Calculated properties

formula	space group	system	lab value	method	result
β-copper pyrovanadate	C2/c	-	volume 13.30 Å³/atom (diffraction)	r2SCAN	volume per atom 13 Å^3/atom
ErMn2Ge2	I4/mmm	(102) face	-	r2SCAN	surface energy σ 1.3 J/m²
Ni3N	Pm-3m	-	-	PBEsol+DMFT at 600 K with a fixed double counting	smaller of the magnetic-ion shares of the valence and conduction band edge states in DMFT, taken as 0 when no gap exists or a wide band sets it 0.00 %
Sc2Au2Sn	P4/mbm	(210) face	-	r2SCAN	surface energy σ 1.2 J/m²